Computed values

compound & space group & case & experimental value & theory & remark & result \\
\hline
Ti2WNb2C5 & R3m & hafnium-for-niobium substitution (site 2 of 2), 1/8 substitution & - & vdW-DF3-opt1 & doubtful: it includes the strain energy of another functional's geometry & substitution energy E_sub -0.72 eV \\
NaSr4B3N6 & Im-3m & - & a = 7.568 Å (X-ray diffraction) & r2SCAN & - & lattice parameter along the a axis 7.536 Å \\
Sc3Te4 & Pbam & I substituting for Te (4-fold site), 1 in 16 & - & r2SCAN & - & lattice parameter along the a axis 6.793 Å; unit-cell parameter b 14.39 Å; lattice parameter c 4.157 Å; average distance from the dopant site to its 4 nearest neighbors 3.045 Å; ΔV_atom/V_atom -0.080 % \\
SrCaRhGa & - & (11-20)-oriented slab, thickness t ≈ 11 Å (ordered-cell indices), Al substitution at the outermost Ga sites & - & HSE06 & - & WF 3.03 eV \\
AsP & - & 2D form & - & r2SCAN & - & CBM depth below vacuum 3.96 eV \\
Ba4Ti4P7N & I-42m & - & - & LDA & - & DOS within ~0.4 eV of EF 0.230 states/eV per atom \\
YInO3 (001) & Pnma & slab thickness = 8.2 Å & - & r2SCAN+D3(BJ) & - & valence band maximum below the vacuum level 6.12 eV \\
LaAg8Te6 & R-3 & - & - & r2SCAN & without LO-TO splitting & highest-frequency Γ mode without LO–TO splitting 154 cm⁻¹ \\
La2FeGaC & P4/mmm & - & - & PBEsol+DMFT & - & max. long-lived d moment (PM state) 1.020 Bohr magnetons; largest unscreened (instantaneous) d-shell local moment 2.047 Bohr magnetons; quasi-particle mass in units of the bare band mass 2.002 \\
Sr2Mg6Sn3 & P-62m & - & - & r2SCAN & - & ΔHf -0.38 eV atom⁻¹ \\
TiMoN2 & P6_3/mmc & neutral titanium-on-molybdenum antisite, 32-atom simulation cell, with respect to the elemental phases & - & MACE-MPA-0 (machine-learned potential) & - & energy of formation -2.11 eV \\
stannite Cu2ZnSnSe4 & - & iridium-for-copper substitution, 1/8 substitution & - & PBEsol & doubtful & substitution energy E_sub 2.23 eV \\
Zr10AlSnSb4 & C2 & - & - & PBEsol & - & DOS within ~0.4 eV of EF 0.740 states/eV per atom \\
α-Zr2N2S (11-20) & - & slab thickness = 7.2 Å & Zr2N2S (P63/mmc): optical gap 2.9 eV (film, nanostructure, 99 nm, ellipsometry) & PBEsol & - & calculated bandgap energy 0.88 eV \\
LaYGa2 (110) & P4/mmm & slab thickness = 15.3 Å & - & r2SCAN+SOC & - & calculated bandgap energy 0.00 eV \\
Nb2WMo & - & (110)-oriented slab, t ≈ 9 Å, outermost Mo atoms replaced with Cr & - & PBEsol & - & average nearest-neighbor distance 2.643 Å; separation of the outermost nuclei along the surface normal 6.638 Å; nearest-neighbour distance from a substitution site to the rest of the slab 2.566 Å \\
MgAg2GeTe4 & I-42m & neutral magnesium-on-silver antisite, 32-atom simulation cell & - & TASK & - & calculated largest gap near EF 0.992 eV; calculated energy of the lowest unoccupied state relative to the highest occupied state 0.000 eV \\
Ag4CuIn & P3m1 & neutral silver vacancy defect (site 4 of 4), 24-atom simulation cell, with respect to the elemental phases & - & r2SCAN+SOC & doubtful: it includes the strain energy of another functional's geometry & energy of formation 0.89 eV \\
Y2Au2Pb (100) & P4_2/mnm & slab thickness = 7.9 Å & - & PET-OMat-S (machine-learned potential) & doubtful & specific surface energy 0.96 J/m² \\
Sn3S4Se2 & C2/m & - & - & PET-MAD-S 1.6+D3(BJ) (machine-learned potential) & - & Hill-averaged shear modulus GH 20.06 GPa; aggregate Young's modulus Y (VRH) 51.03 GPa; VRH Poisson's ratio 0.272 \\
SrCaAu2Zn2 (11-20) & P-3m1 & slab thickness = 11.3 Å & - & LDA & - & WF 2.73 eV \\
In3AlGaP2As3 & Pm & - & - & r2SCAN & - & ΔHf -0.42 eV atom⁻¹ \\
LaY5As6 (010) & C2/m & slab thickness = 18.5 Å & - & HSE06 & doubtful: it includes the strain energy of another functional's geometry & specific surface energy 1.46 J/m² \\
HgTeSe2 & C2/m & - & - & LDA & doubtful: the gap is so narrow that the bands may be inverted & mh* (harmonic average over directions) 0.431 m_0 \\
Au3Ag2 (110) & P4/m & slab thickness = 13.5 Å & - & r2SCAN & - & specific surface energy 1.15 J/m² \\
CdHg2Te3 & Pmm2 & Se substituting for Te (site 2 of 4), 1 in 12 & - & PBEsol & - & substitution energy E_sub -0.07 eV \\
Na2LiCoH6 & - & (110)-oriented slab, ~7 Å thick & - & HSE06 & - & CBM depth below vacuum 2.23 eV \\
Sc4Mn4SiGe3 & Pm & - & - & MACE-MPA-0 (machine-learned potential) & not the ground state & B0 88 GPa \\
Au2AgZn & P4/mmm & - & - & r2SCAN & - & DOS within ~0.2 eV of EF 0.259 states/eV per atom; mean Fermi speed 11.00 10⁵ m/s \\
TiTaSi & I4/mmm & - & - & SG4 & - & DOS within ~0.4 eV of EF 0.589 states/eV per atom \\
SrPt2SnAs (010) & P2_1/m & slab thickness = 8.9 Å & - & PBEsol & - & WF 4.04 eV \\
CaYZn4 & Immm & neutral native yttrium interstitial, 24-atom simulation cell, with respect to the elemental phases & - & vdW-DF-cx & doubtful: it includes the strain energy of another functional's geometry & energy of formation 1.80 eV \\